Calculated properties

Compound, Space group, System, Functional, Remark, Result, measured
CoFeNi, "I4mm, No. 107", -, GGA-PBEsol, -, density of states within about 0.2 eV of the Fermi level 1.133 states/eV per atom; mean Fermi velocity 2.626 10⁵ m/s; spin polarisation near the Fermi level -66.41 %; largest spin moment on one atom 2.494 μB, -
RhCo, P-6m2, -, PET-OMat-S (machine-learned potential), -, shear modulus (Hill average) 107.5 GPa; Young's modulus (Hill average) 256.8 GPa; elastic constant C11 298.3 GPa; elastic constant C12 62.93 GPa; elastic constant C13 55.99 GPa; elastic constant C33 312.1 GPa, -
CCrMoN(11-20) surface, "P3m1, No. 156", 8.4 Å thick film, PET-OMat-S (machine-learned potential), -, surface energy 2.07 J/m2, -
Ge2InSbTe5, "P3m1, No. 156", -, r²SCAN, -, density of states within about 0.4 eV of the Fermi level 0.282 states/eV per atom, -
Mg3O6Se, "R-3, No. 148", -, MACE-MPA-0 (machine-learned potential), -, shear modulus (Hill average) 75.05 GPa; Young's modulus (Hill average) 189.5 GPa; elastic constant C11 244.4 GPa; elastic constant C12 83.49 GPa; elastic constant C13 80.54 GPa; elastic constant C33 221.5 GPa, -
O3-type NaCrS2, R-3m, "(11-20) surface, 7.1 Å film", r2SCAN+rVV10, -, largest spin moment on one atom 2.840 μB, -
In2CO, P-6m2, "(11-20) surface, 5.8 Å film", PET-OMAD-S (machine-learned potential), -, surface energy 0.88 J/m2, -
Ag2F5Na3, "Immm, No. 71", "O-on-F substitution (O_F) (site 1 of 3), O doping level: 20%", AM05, doubtful, net spin moment of the cell 0.447 μB; largest spin moment on one atom 0.309 μB, -
ordered Si0.5Sn0.5(010) surface, "Amm2, No. 38", 10.7 Å thick hydrogen-passivated film, r2SCAN+D3(BJ), -, electron affinity 3.96 eV, -
C2SiTi(11-20) surface, "P6_3mc, No. 186", 4.8 Å thick film, GGA-PBEsol, -, surface energy 2.30 J/m2, -
AlLi4O6Ta(010) surface, "Amm2, No. 38", 15.5 Å thick film, GGA-PBEsol, -, surface energy 0.52 J/m2, -
Ge2NiRu(100) surface, "P2_1, No. 4", 14.3 Å thick film, GGA-PBE, -, density of states within about 0.2 eV of the Fermi level 0.467 states/eV per atom, -
AlGaNP, "P3m1, No. 156", -, GGA-PBEsol, -, formation energy -0.41 eV/atom, -
2H-Si0.5Ge0.5, -, -, GGA-PBE, -, formation energy 0.05 eV/atom, -
Al2AsGaP2, "Imm2, No. 44", -, SCAN, -, hole mass (harmonic mean over directions) 0.291 m_e, -
aluminum selenide (Al2Se3), "Cc, No. 9", "(010) slab, 13.4 Å thick film", GGA-PBEsol, -, surface energy 0.42 J/m2, -
Hf4Zr2C5N, Cm, -, GGA-PBEsol, -, volume 12.3 Å³/atom, -
rock salt sodium bromide(001) surface, "Fm-3m, No. 225", 14.8 Å thick film, HSE06@PBE, -, electron affinity 1.82 eV, NaBr (Fm-3m): electron affinity 0.4 eV (experimental parameter quoted from the review by Poole et al.)
stannite copper cadmium tin sulfide, -, "neutral vacant Cd site (Va_Cd), 32-atom supercell", DFT-LDA, doubtful, net spin moment of the cell 0.006 μB, -
α-quartz GeO2, P3221, "(0001) surface, 9.5 Å film", r²SCAN, -, surface energy 0.80 J/m2, -
Fe3Ni4Pd2Pt3, "Pmm2, No. 25", -, r²SCAN, -, density of states within about 0.4 eV of the Fermi level 0.689 states/eV per atom; spin polarisation near the Fermi level -49.34 %; largest spin moment on one atom 3.443 μB, -
titanium disulfide (TiS2), "I-42d, No. 122", "(110) slab, 5.7 Å thick film", GGA-PBE, "doubtful: the cells may differ in a second way, such as a distortion that only some of them made, so their differences needn't come from the stated change", electron affinity 5.32 eV, -
ClCuPSb, "P3m1, No. 156", "two-dimensional structure, 3L", PBE+D3(BJ), doubtful, work function 6.34 eV, -
germanium carbide (GeC), "Cm, No. 8", -, GGA-PBEsol, doubtful: it relaxed to a cell whose proportions differ from the given one's by over 8%, calculated widest gap near the Fermi level 1.892 eV; calculated gap between filled and empty levels 1.892 eV, -